Simulation summary

At the r2SCAN+rVV10 level, MoReSe4 [P-6m2] shows an average DOS within approximately ±0.2 eV of the Fermi level of 0.374 states/eV per atom, a spin polarisation in the vicinity of the Fermi level of 78.58 % and a largest atomic spin magnetic moment of 0.912 Bohr magnetons. At the PBEsol level, wurtzite ZnS [P63mc] shows a softest optical mode frequency at q = 0 (negative if unstable) of 69.03 cm⁻¹ and a one-third of the trace of the high-frequency dielectric tensor of 5.992. As measured, ZnS (phase not stated) has an electronic permittivity of 5.13. At the HSE06@PBE level, beta-GaSe (P = 0.5 GPa) shows a calculated band gap of 1.60 eV. When GaSe (P63/mmc) at ambient pressure is measured, the band gap is 2.0 eV. According to PBE, B1 AgCl (+0.8% isotropic strain within the (111) plane) has an electron effective mass m* of 0.27 m₀. In the lab, unstrained AgCl (Fm-3m) shows an electron mass of 0.43 m_e (polaron). According to r2SCAN, CaGa2SnO6 [R-3] (P = 3 GPa) has an electron effective mass m* of 0.36 m₀. At the GW (G0W0 from PBE) level, ordered Ge0.25Sn0.75S [Cm] (P = 2 GPa) shows a calculated band gap of 0.44 eV. In experiments on Ge0.25Sn0.75S (Pnma), the band gap is 1.27 eV (nanostructure, diffuse reflectance). At the r2SCAN+rVV10 level, HfTa2NbC4 [Cmmm] (uniaxial strain ε = +3% along [100]) shows an average DOS within approximately ±0.2 eV of the Fermi level of 0.283 states/eV per atom, an E_strain of 14.75 meV per atom and a longitudinal stress in uniaxial tension (+) or compression (−) of 13.84 GPa. According to r2SCAN+D3(BJ)-ATM, CuScAsCl [R3m] (remark: doubtful: it includes the strain energy of another functional's geometry) has an enthalpy of formation of -0.84 eV atom⁻¹.